{"compound": "Ni4GeSi3", "space_group": "R3", "system": "-0.5% biaxial strain in the (0001) plane", "method": "PBEsol", "lattice constant a [Å]": 6.331, "lattice constant c [Å]": 7.943, "density [g/cm³]": 7.076, "mean distance to the nearest neighbour [Å]": 2.356, "shortest distance from Ni to its first shell of neighbours [Å]": 2.336, "longest distance from Ni to its first shell of neighbours [Å]": 2.843}
{"compound": "monoclinic GeSi", "space_group": "Pm", "system": "+1% biaxial strain in the (001) plane", "method": "Tersoff (force field)", "volume [Å³/atom]": 21.6}
{"compound": "tetragonal HfS4Ti", "space_group": "P-4m2", "method": "revPBE+U", "mean electron mass [m_e]": 0.67}
{"compound": "face-centered cubic gold", "method": "AM05", "volume [Å³/atom]": 16.9, "measured": "volume = 16.88 Å³/atom (293 K, diffraction)"}
{"compound": "perovskite yttrium orthoscandate", "method": "HSE03", "theoretical smallest direct gap [eV]": 5.992}
{"compound": "orthorhombic Co4FeNdSi3", "space_group": "Cmcm", "method": "PBE", "energy of formation [eV/atom]": -0.54}
{"compound": "monoclinic BaSb6Zr", "space_group": "C2/m", "system": "+1.2% biaxial strain in the (001) plane", "method": "RPBE", "remark": "doubtful", "density of states within about 0.2 eV of the Fermi level [states/eV per atom]": 0.270}
{"compound": "tetragonal GeO8Ta3", "space_group": "I-42m", "method": "PBEsol", "remark": "without LO-TO splitting", "top optical phonon [cm-1]": 743}
{"compound": "Mg3O2Se", "space_group": "P-3m1", "method": "revTPSS", "energy of formation [eV/atom]": -2.00}
{"compound": "trigonal S2Se2SnZr", "space_group": "P3m1", "system": "+2% uniaxial strain along [1-100]", "method": "HSE06@PBE", "theoretical smallest direct gap [eV]": 2.004}
{"compound": "cubic double perovskite LuNbO6Pb2", "method": "PBE", "remark": "doubtful", "hole mass (harmonic mean over directions) [m_e]": 2.676}
{"compound": "orthorhombic ZrSi2 (zirconium disilicide)", "space_group": "Fddd", "system": "+1.5% biaxial strain in the (001) plane", "method": "PBEsol", "longest distance from Zr to its first shell of neighbours [Å]": 3.007, "strain normal to the (001) plane [%]": -0.514}
{"compound": "tetragonal Co2Ta", "space_group": "I4/mmm", "system": "at 9 GPa", "method": "PBEsol", "density of states within about 0.2 eV of the Fermi level [states/eV per atom]": 1.623, "mean Fermi velocity [10⁵ m/s]": 1.640, "spin polarisation near the Fermi level [%]": -68.43, "largest spin moment on one atom [μB]": 0.793}
{"compound": "WS2 (tungsten disulphide)", "system": "sheet", "method": "r²SCAN", "mean distance to the nearest neighbour [Å]": 2.410, "height between the outermost atoms [Å]": 3.119, "lattice constant a [Å]": 3.183, "mean distance from the S site to its 3 nearest neighbours [Å]": 2.410}
{"compound": "Cd6Se5Te", "space_group": "P3m1", "method": "LDA", "remark": "doubtful: the gap is so narrow that the bands may be crossed or inverted", "theoretical band gap [eV]": 0.03}
{"compound": "GaSe (gallium(II) selenide)", "system": "sheet, on the lattice of GaTe", "method": "PBE", "ionization energy [eV]": 5.69}
{"compound": "orthorhombic AgCo2Ni", "space_group": "Pmm2", "system": "on the lattice of RhCo2Ni", "method": "vdW-DF-C09", "net moment [μB/atom]": 0.94}
{"compound": "trigonal AuInS2", "space_group": "P3m1", "method": "PBE+D3(BJ)", "lattice constant a [Å]": 4.130, "lattice constant c [Å]": 6.672, "density [g/cm³]": 6.333, "mean distance to the nearest neighbour [Å]": 2.468}
{"compound": "monoclinic AsGa4P2Sb", "space_group": "Cm", "method": "GFN1-xTB (tight binding)", "shear modulus (Hill average) [GPa]": 31.28, "Young's modulus (Hill average) [GPa]": 80.35, "Poisson's ratio (Hill average)": 0.284, "Vickers hardness (empirical estimate) [GPa]": 4.723, "longitudinal speed of sound in a polycrystal [km/s]": 4.756, "transverse speed of sound in a polycrystal [km/s]": 2.610}
{"compound": "NaYSeTe", "space_group": "R3m", "method": "WC", "theoretical band gap [eV]": 1.22}
{"compound": "rhombohedral PbNb2O6 (lead niobate)", "space_group": "R3", "system": "+1% biaxial strain in the (0001) plane", "method": "PET-OMAD-S (machine-learned potential)", "volume [Å³/atom]": 13.8, "measured": "unstrained PbNb2O6 (R3m): volume = 13.62 Å³/atom (diffraction)"}
{"compound": "tetragonal yttrium oxide chloride", "system": "+4.5% biaxial strain in the (110) plane", "method": "GW (G₀W₀@PBE)", "theoretical band gap [eV]": 6.36}
{"compound": "tetragonal HfSe4Zr", "space_group": "I-4m2", "system": "+3% uniaxial strain along [001]", "method": "PET-OMat-S+D3(BJ) (machine-learned potential)", "remark": "without LO-TO splitting", "top optical phonon [cm-1]": 209}
{"compound": "tetragonal Co3Fe4Ni", "space_group": "P4/mmm", "system": "+3.38% shear strain between [100] and [001]", "method": "PBE", "density of states within about 0.2 eV of the Fermi level [states/eV per atom]": 0.965, "spin polarisation near the Fermi level [%]": -70.18, "largest spin moment on one atom [μB]": 2.752}
{"compound": "orthorhombic AuCoSi2", "space_group": "Pmn21", "system": "-3.6% uniaxial strain along [100]", "method": "TPSS", "density of states within about 0.2 eV of the Fermi level [states/eV per atom]": 0.371}
{"compound": "NiAs-type magnesium sulphide", "method": "LDA", "energy relative to the P63mc structure [meV/atom]": -93.14}
{"compound": "tetragonal MgSeSn4Te4", "space_group": "I4mm", "method": "PBE", "energy of formation [eV/atom]": -0.40}
{"compound": "trigonal Cd3SSe2", "space_group": "P-3m1", "system": "at 3 GPa", "method": "PBE", "remark": "doubtful", "density of states within about 0.2 eV of the Fermi level [states/eV per atom]": 0.133}
{"compound": "monoclinic Ge3S2Sn2Te3", "space_group": "Cm", "system": "-2.4% uniaxial strain along [010], other dimensions held", "method": "LDA", "theoretical smallest direct gap [eV]": 0.344}
{"compound": "hexagonal Mo2N3W", "space_group": "P-6m2", "method": "PET-OMat-S (machine-learned potential)", "elastic constant C44 [GPa]": 90.69, "Poisson's ratio (Hill average)": 0.334, "longitudinal speed of sound in a polycrystal [km/s]": 6.815, "transverse speed of sound in a polycrystal [km/s]": 3.406, "elastic Debye temperature [K]": 523.8}
{"compound": "orthorhombic O4SiSn", "space_group": "Cmmm", "system": "+4.5% shear strain between [001] and [010]", "method": "LDA", "remark": "without LO-TO splitting", "top optical phonon [cm-1]": 849}
{"compound": "SiMoN2F4", "space_group": "Amm2", "method": "PW91", "remark": "doubtful", "mean electron mass [m_e]": 2.13}